DFT results

alpha-MnS; PET-OMat-S (machine-learned potential); bulk modulus: 62 GPa; vs experiment: bulk modulus 74 GPa (powder, X-ray diffraction in a diamond anvil cell)
Ni5Al3 (Cmmm); HSE (remark: doubtful: it includes the strain energy of another functional's geometry); energy of formation: -0.59 eV/atom
Mg-Sc-Zn compound MgSc₂Zn (#99), (110)-oriented surface, 4.4 Å film; GGA-PBEsol; surface energy: 1.12 J/m2
La₂WN₄ (lanthanum tungsten nitride) (#70), (010)-oriented surface, 13.3 Å film; HSE; mean distance to the nearest neighbour: 2.018 Å; distance between the film's outermost nuclei: 12.54 Å; shortest distance between two atoms: 1.850 Å
Hf₂SSe₃ (#11), 2D sheet, 2 layers; HSE06+D3(BJ) (remark: doubtful); mean electron mass: 0.38 m_e
Ba-Zn-Al compound BaZn₃Al₄ (#123), tin replacing aluminum, 1 in 16; r2SCAN+rVV10+SOC (remark: doubtful); substitution energy: -0.06 eV
Fe-Pt compound Fe₅Pt₃ (#65), neutral iron-on-platinum antisite defect (next to 8 Fe and 4 Pt), 32-atom cell; PBEsol+DMFT; largest lasting moment of a d shell in the paramagnet: 2.527 μB; largest instantaneous moment of a d shell: 2.780 μB
Fe5O8, (110) film, about 10 Å thick, with S for the outermost O; HSE (remark: doubtful: the run may have ended in a false, metastable or unconverged electronic or spin state); electron affinity: 5.67 eV